When CoNiCuAl [I-4m2] is calculated with SevenNet-l3i5 (machine-learned potential) (remark: without LO-TO splitting), the maximum zone-center phonon frequency (no LO-TO splitting) is 326 cm-1.
We ran AM05 on a freestanding sheet of indium monoselenide (biaxial in-plane strain ε = -0.5%) (remark: without LO-TO splitting) and found that its maximum zone-center phonon frequency (no LO-TO splitting) is 229 cm-1.
We ran MACE-MPA-0+D3(BJ) (machine-learned potential) on MgSiSb2O8 [Amm2] (remark: without LO-TO splitting) and found that its maximum zone-center phonon frequency (no LO-TO splitting) is 886 cm-1.
We ran PBE+D3(BJ) on HfTe2 [P-3m1] (on the lattice of PdTe2) (remark: without LO-TO splitting) and found that its maximum zone-center phonon frequency (no LO-TO splitting) is 203 cm-1.
When cubic K2SnCl6 [Fm-3m] (+0.75% biaxial strain in the (001) plane) is calculated with PBE (remark: without LO-TO splitting), the maximum zone-center phonon frequency (no LO-TO splitting) is 293 cm-1. In the lab, unstrained K2SnCl6 (Fm-3m) shows a highest zone-centre phonon of 322 cm⁻¹ (powder, Raman spectroscopy).
When ordered W0.5Mo0.5STe [P-6m2] (pressure: 2 GPa) is calculated with MACE-MPA-0+D3(BJ) (machine-learned potential) (remark: without LO-TO splitting), the maximum zone-center phonon frequency (no LO-TO splitting) is 413 cm-1.
When CdSe [P63mc] (on the lattice of CdS) is calculated with PBEsol (remark: without LO-TO splitting), the maximum zone-center phonon frequency (no LO-TO splitting) is 230 cm-1.
We ran LDA on ordered Ga0.5Al1.5O3 [R3] (ε_biax = +1.5% in the (0001) plane, all other strains zero) (remark: without LO-TO splitting) and found that its maximum zone-center phonon frequency (no LO-TO splitting) is 706 cm-1.
When B2 MgAu [Pm-3m] is calculated with r2SCAN (remark: without LO-TO splitting), the maximum zone-center phonon frequency (no LO-TO splitting) is 200 cm-1.
When ordered Cd0.5Zn0.5Se0.5Te0.5 [P3m1] is calculated with PET-MAD-S 1.6 (machine-learned potential) (remark: without LO-TO splitting), the maximum zone-center phonon frequency (no LO-TO splitting) is 201 cm-1.
We ran SevenNet-0 (machine-learned potential) on Y6ScAlN8 [C2/m] (remark: without LO-TO splitting) and found that its maximum zone-center phonon frequency (no LO-TO splitting) is 609 cm-1.
We ran PW91 on B2 nickel monoaluminide (remark: without LO-TO splitting) and found that its maximum zone-center phonon frequency (no LO-TO splitting) is 286 cm-1.
When ordered Hf0.5Zr0.5O2 [P-4m2] (ε_biax = +3% in the (001) plane, all other strains zero) is calculated with PBE (remark: without LO-TO splitting), the maximum zone-center phonon frequency (no LO-TO splitting) is 596 cm-1.
We ran r2SCAN on CuAu-ordered GaInSb2 [P-4m2] (remark: without LO-TO splitting) and found that its maximum zone-center phonon frequency (no LO-TO splitting) is 200 cm-1.
When BaPbZr2O6 [Cm] is calculated with PBEsol (remark: without LO-TO splitting), the maximum zone-center phonon frequency (no LO-TO splitting) is 718 cm-1.
When zinc-blende Si0.5Ge0.5 [F-43m] ((001) plane strained biaxially by -0.75%) is calculated with PET-MAD-S 1.6 (machine-learned potential) (remark: without LO-TO splitting), the maximum zone-center phonon frequency (no LO-TO splitting) is 417 cm-1. When Si0.5Ge0.5 (diamond-type random alloy, Fd-3m) is measured, the highest zone-centre phonon is 490 cm⁻¹ (film, 300 K, Raman scattering).